DFT results

- GeTe2 (space group C2/c): HSE12s calculated smallest direct gap 0.775 eV
- BiGaTeO6(11-20) (space group P312, #149), 7.8 Å film: HSEsol+SOC calculated smallest direct gap 3.358 eV; vs observed: bulk BiGaTeO6 (P312): band gap 3.49 eV (298 K, UV-vis diffuse reflectance)
- powellite (calcium molybdate), (101) surface, 9.5 Å film: vdW-DF2 calculated smallest direct gap 3.888 eV; vs observed: bulk CaMoO4 (tetragonal scheelite, I41/a): band gap 3.79 eV (powder, UV-vis diffuse reflectance)
- SrPSe3(110) (space group P21/c, #14), 9.2 Å film: vdW-DF3-opt1 (remark: doubtful: the gap is so narrow that the bands may be crossed or inverted) calculated smallest direct gap 0.064 eV
- MoGe2O6(001) (space group C2/c, #15), 5.3 Å film: r2SCAN calculated smallest direct gap 2.279 eV
- ordered Mg0.2Zn0.8Se0.8Te0.2(010) (space group Cm, #8), 6.1 Å film: HISS calculated smallest direct gap 3.338 eV
- ordered Sn0.2Ge0.8S0.4Te0.6(11-20) (space group R3m, #160), 4.1 Å film: PBEsol calculated smallest direct gap 1.003 eV
- Sn2Te5(100) (space group C2/m, #12), 5.8 Å film: PBEsol calculated smallest direct gap 0.798 eV